Calculations on Sr2CoWO6 (space group Fm-3m) with revTPSS yield a DOS near EF (about ±0.2 eV) of 0.425 states/eV per atom, a spin polarisation in the vicinity of the Fermi level of -99.23 % and a maximum local spin moment of 2.619 μB. Experimentally, Sr2CoWO6 (P21/c) has an ordered moment of 2.35 μB (powder, for Co, 4 K, neutron diffraction).
With DFT-r2SCAN, we obtain for In5P4Sb (space group I-4m2) (+0.75% strain applied along the [001] axis) an avg. transverse strain εT of -0.260 %.
Calculations on PbCdSn2Te4 (space group Imma) with DFT-r2SCAN yield a DOS near EF (about ±0.4 eV) of 0.180 states/eV per atom.
Calculations on TiSi2O6 (space group C2) with DFT-r2SCAN yield a shortest Si–neighbor distance in the first coordination shell of 1.617 Å and a longest Si–neighbour distance in the first coordination sphere of 1.623 Å.
Calculations on Al2Sn2O7 (space group C2/c) with sX-LDA yield a computed Eg^dir of 3.684 eV.
With DFT-r2SCAN, we obtain for Ba3Ga3Si2SbO14 (space group P321) an electron effective mass m* of 0.45 m₀.
With MACE-MPA-0+D3(BJ) (machine-learned potential), we obtain for LiSbO2 (space group P21/m) (remark: doubtful: it relaxed to a cell whose proportions differ from the given one's by over 8%; without LO-TO splitting) an ω_max(Γ) of 689 cm^-1.
With vdW-DF-cx, we obtain for monoclinic VTe2 (+2% (010) biaxial strain, out-of-plane dimension fixed) a DOS near EF (about ±0.2 eV) of 0.659 states/eV per atom.
Calculations on RbRuS2 (space group C2/c) with DFT-PBEsol yield a ΔEf of -0.68 eV atom⁻¹.
Calculations on SbS2 (space group C2/m) (biaxially strained by -1.5% in the (001) plane) with HSE06+D3(BJ) yield a computed electronic band gap of 1.77 eV.
Calculations on SrTeF6 (space group C2/m) with optB88-vdW (remark: doubtful: it includes the strain energy of another functional's geometry) yield a ΔEf of -2.80 eV atom⁻¹.
With WC, we obtain for L12 FePd3 (space group Pm-3m) (at 2.5 GPa) a computed electronic band gap of 0.00 eV. Experiment gives FePd3 (Pm-3m) at ambient pressure a band gap of 0 eV (a metal, no gap).
With DFT-PBEsol, we obtain for Co3Ga2Sn2 (space group R-3m) a DOS near EF (about ±0.2 eV) of 0.411 states/eV per atom.
Calculations on LiZrNiIn (space group P-43m) with DFT-HSE06 yield a DOS near EF (about ±0.4 eV) of 0.244 states/eV per atom.
With HSE06@PBE, we obtain for Ca2AsI (space group P3m1) a computed electronic band gap of 2.78 eV.
With r2SCAN+D3(BJ), we obtain for Aurivillius-phase BaBi2Nb2O9 a strong-absorption onset (α = 10 μm⁻¹) of 3.550 eV, a R at 589 nm of 19.62 %, a refractive index at a wavelength of 589 nm of 2.590, an extinction coefficient at 589 nm of 0.000, a refractive index at a wavelength of 193 nm of 1.826 and an extinction coefficient at 193 nm of 1.669.
Calculations on ZnMn2SnO6 (space group R3) (no spin) with r2SCAN+rVV10 yield a computed electronic band gap of 0.00 eV.
Calculations on Mg3ZnS4 (space group P-43m) with DFT-r2SCAN yield a density ρ of 2.536 g/cm³, a mean nearest-neighbour (NN) spacing of 2.391 Å, an a of 5.588 Å and a mean distance between the magnesium site and the 4 closest atoms of 2.440 Å.
With TASK, we obtain for AgAlSe2 (space group P-4m2) (biaxially strained by +3% in the (001) plane) a strong-absorption onset (α = 10 μm⁻¹) of 3.931 eV, a R at 589 nm of 16.53 %, a refractive index at a wavelength of 589 nm of 2.370, an extinction coefficient at 589 nm of 0.007, a refractive index at a wavelength of 193 nm of 2.426 and an extinction coefficient at 193 nm of 1.365. Measurements on unstrained AgAlSe2 (chalcopyrite, I-42d) find a refractive index of 2.47.
Calculations on YSiO (space group R-3m) with DFT-PBEsol (remark: doubtful) yield a total (electronic + ionic) dielectric constant of 19.0.
With DFT-r2SCAN, we obtain for Rb4AuI2Cl (space group P-1) a cell volume per atom of 45.2 Å^3/atom.
With BEEF-vdW, we obtain for W5Co (space group Cmmm) (ε = -2.25% along [100], all other strain components zero) a DOS near EF (about ±0.2 eV) of 0.811 states/eV per atom, a spin polarisation in the vicinity of the Fermi level of -29.42 % and a maximum local spin moment of 1.271 μB.
Calculations on IrCo2AgAl4 (space group C2/m) (C2/m site ordering) with MACE-MPA-0 (machine-learned potential) yield a bulk elastic modulus of 161 GPa.
Calculations on CoPt2Cu (space group P4/mmm) with DFT-PBEsol yield a cell volume per atom of 13.1 Å^3/atom.